Calculated properties

When cubic La2Mn2O7 (#227) is calculated with r²SCAN+U, the total magnetic moment per atom is 0.55 μ_B/atom. When orthorhombic BaCuO2 (#63) is calculated with r2SCAN, the electron DOS effective mass is 12 mₑ, the 300 K effective density of conduction-band states NC is 1e+21 cm^-3, the energy separation to the next conduction band of the same spin is 0.13 eV, the hole effective mass is 1.1 mₑ, the density-of-states mass md* for holes is 4.8 mₑ and the valence band effective density of states Nv at 300 K is 2.6e+20 cm^-3. We ran r2SCAN on trigonal YPd3As2 (#164) and found that its n(As 4p) per atom summed over filled states is 3.7 and its barycentre of the filled part of the As 4p band referenced to the Fermi energy is -4.07 eV. When Ni2TaGa (Fm-3m) is calculated with r2SCAN, the Fermi-level DOS projected onto Ni 3d orbitals (per eV per Ni atom) is 0.49, the Fermi-level DOS projected onto Ta 5d orbitals (per eV per Ta atom) is 0.62, the Fermi-level DOS projected onto Ga 4s orbitals (per eV per Ga atom) is 0.012 and the Fermi-level DOS projected onto Ga 4p orbitals (per eV per Ga atom) is 0.19. When orthorhombic TiGeTe4 (#36) is calculated with HSE06, the computed bandgap is 0.73 eV. When triclinic C12H22Er2O23 (#1) is calculated with r²SCAN+rVV10, the elastic stiffness constant C24 is -0.5 GPa, the elastic stiffness constant C25 is 3.6 GPa, the elastic stiffness constant C26 is 0.2 GPa, the elastic stiffness constant C34 is -2.4 GPa, the elastic stiffness constant C35 is 9.9 GPa and the elastic stiffness constant C36 is 0.2 GPa. We ran r2SCAN on hexagonal Ca2Pt3Cu (#194) and found that its n(Pt 5d) per atom summed over filled states is 9.3, its barycentre of the filled part of the Pt 5d band referenced to the Fermi energy is -3.24 eV, its n(Cu 3d) per atom summed over filled states is 9.8 and its barycentre of the filled part of the Cu 3d band referenced to the Fermi energy is -2.74 eV. When tetragonal MnPtCu2 (#123) is calculated with r2SCAN, the unscreened Drude ħω_p is 5.56 eV, the lowest of the three principal unscreened plasma energies is 5.45 eV, the localized surface plasmon resonance quality factor −ε1/ε2 at 633 nm is 0.22, the solar absorptance at zero transmittance is 36 %, the luminous transmittance T_lum for a 10 nm thin film is 17 % and the spectral width of the hyperbolic regime is 0.00 eV. We ran r2SCAN on orthorhombic TiCuGa (#71) and found that its resistivity × MFP, worst axis is 32.8 ×10⁻¹⁶ Ω m². When V2W2Mo5 (P-1) is calculated with r2SCAN, the imaginary part of the interband dielectric function at 0.5 eV is 48, the imaginary part of the interband dielectric function at 0.75 eV is 36, the imaginary part of the interband dielectric function at 1 eV is 40, the imaginary part of the interband dielectric function at 1.25 eV is 38, the imaginary part of the interband dielectric function at 1.5 eV is 35 and the imaginary part of the interband dielectric function at 2 eV is 26. When cubic CdZn3Se4 (#215) is calculated with GW (G0W0 from r²SCAN), the computed bandgap is 2.37 eV. Experimentally, CdZn3Se4 (alloy, F-43m) has a band gap of 2.46 eV (film, 15 K, photoluminescence). We ran r²SCAN+rVV10 on cubic Fr2AgBiCl6 (#225) and found that its energy above the convex hull is 0.0 meV atom⁻¹, its crystallographic density Dx is 5.20 g/cc and its formation energy with SOC is -1.591 eV per atom. We ran r2SCAN on Y2Co2Si (C2/c) and found that its Si-site Vzz is -2.03 ×10²¹ V/m² and its asymmetry parameter η of the Si EFG tensor is 0.37. When HfNbSn4 (I4/mcm) is calculated with r2SCAN, the N(EF) is 0.59 per eV per atom. We ran r2SCAN on Y3Ag4MnS8 (C2/m) and found that its elastic stiffness constant C11 is 91.5 GPa, its elastic stiffness constant C12 is 45.1 GPa, its elastic stiffness constant C13 is 56.4 GPa, its elastic stiffness constant C22 is 117 GPa, its elastic stiffness constant C23 is 44.6 GPa and its elastic stiffness constant C33 is 104 GPa. We ran r2SCAN on hexagonal La2Cu2SnGe (#187) and found that its resistivity × MFP, worst axis is 191 ×10⁻¹⁶ Ω m².